- PtRh [P4/mmm, no. 123], biaxial ε∥ = +0.8%, (110) plane: optB88-vdW mean atomic volume 15.1 Å3/atom
- AgLiO6Ta2 [R3, no. 146]: PBE (remark: doubtful: it includes the strain energy of another functional's geometry) formation energy -2.39 eV per atom
- Cl12HfWZr2 [R-3m, no. 166]: LDA formation energy -1.54 eV per atom
- Ge3S4Sn [Cmmm, no. 65]: MACE-MPA-0 (machine-learned potential) mean atomic volume 21.5 Å3/atom
- AlBIn2N4 [I-4, no. 82]: PW91 formation energy -0.62 eV per atom
- rock-salt scandium(III) nitride [Fm-3m, no. 225], biaxial ε∥ = -0.75%, (001) plane: PBE (remark: without LO-TO splitting) highest Γ-point phonon frequency 313 cm-1; vs expt.: ScN (Fm-3m): highest zone-centre phonon 340.7 cm⁻¹ (film, spectroscopic ellipsometry)
- B1 hafnium(IV) carbide: PBEsol (remark: without LO-TO splitting) highest Γ-point phonon frequency 452 cm-1
- Ir3LaSi2 [P6/mmm, no. 191], biaxial ε∥ = -3%, (0001) plane: PBEsol calculated band gap 0.00 eV
- CaHgSn2 [P4/mmm, no. 123]: PBE (remark: doubtful) avg. Fermi velocity vF 6.618 10⁵ m/s
- GeSn [P6_3mc, no. 186]: GFN1-xTB (tight binding) Voigt–Reuss–Hill shear modulus 22.41 GPa, E_VRH 60.28 GPa, energy relative to the Pmma phase 56.40 meV atom⁻¹, ν_VRH 0.345, empirical-model Hv 3.383 GPa, longitudinal acoustic velocity (polycrystalline average) 4.109 km s⁻¹
- Sr2HfZrO6 [Pmma]: SCAN (remark: doubtful: it includes the strain energy of another functional's geometry) energy difference ΔE with respect to the C2/m ordered configuration 0.622 meV atom⁻¹
- CdMgTe2 [P3m1]: r2SCAN harmonic mean of the directional hole effective masses 0.359 m_0
- KO3RbSn2 [R-3m, no. 166], biaxial ε∥ = -1%, (0001) plane: SevenNet-0+D3(BJ) (machine-learned potential) (remark: without LO-TO splitting) highest Γ-point phonon frequency 627 cm-1
- Si2N2O [Cmc21]: r2SCAN formation energy -1.83 eV per atom; vs expt.: formation enthalpy -887.5 kJ/mol (sinoite, 298.15 K)
- PbSi5Sn2 [Cmm2, no. 35]: PET-OMat-S (machine-learned potential) mean atomic volume 26.2 Å3/atom
- Cu5O8Zn3 [P4mm, no. 99]: r2SCAN+rVV10 (remark: doubtful: it includes the strain energy of another functional's geometry) formation energy -0.81 eV per atom
- CsCl-type AuMg: EAM (force field) C11 86.19 GPa, C12 103.2 GPa, C44 65.94 GPa
- Fe2O12S3 [R-3, no. 148], biaxial ε∥ = +1%, (0001) plane: PBEsol largest local magnetic moment (spin contribution) 4.048 μ_B, strain energy 0.273 meV atom⁻¹, average in-plane stress (tensile positive) 0.613 GPa; vs expt.: unstrained Fe2O12S3 (monoclinic, P21/c): ordered moment 4.52 μB (for Fe, neutron diffraction)
- ScSe2Tl [R-3m, no. 166], -2.4% strain applied along the [0001] axis: PBE strain energy 3.216 meV atom⁻¹, tension-positive uniaxial stress -1.592 GPa
- Mg2O3Zn [P-3m1, no. 164], biaxial ε∥ = +2%, (0001) plane: PBEsol (remark: without LO-TO splitting) highest Γ-point phonon frequency 617 cm-1
- Mo2SeTe3 [P3m1, no. 156], +2% strain applied along the [0001] axis: rVV10 (remark: without LO-TO splitting) highest Γ-point phonon frequency 295 cm-1
- Mo3S5Te, sheet: HSE06 calculated smallest direct gap 2.193 eV
- ReO3-type molybdic anhydride [Pm-3m, no. 221]: r2SCAN mean atomic volume 13.6 Å3/atom; vs expt.: MoO3 (Pnma): volume 12.69 Å³/atom (diffraction)
- scandium orthoniobate [P-4m2, no. 115], in the YNbO4 lattice: HSEsol calculated smallest direct gap 3.317 eV; vs expt.: unstrained ScNbO4 (monoclinic wolframite-type, P2/c): band gap 4.8 eV (powder, UV-vis diffuse reflectance)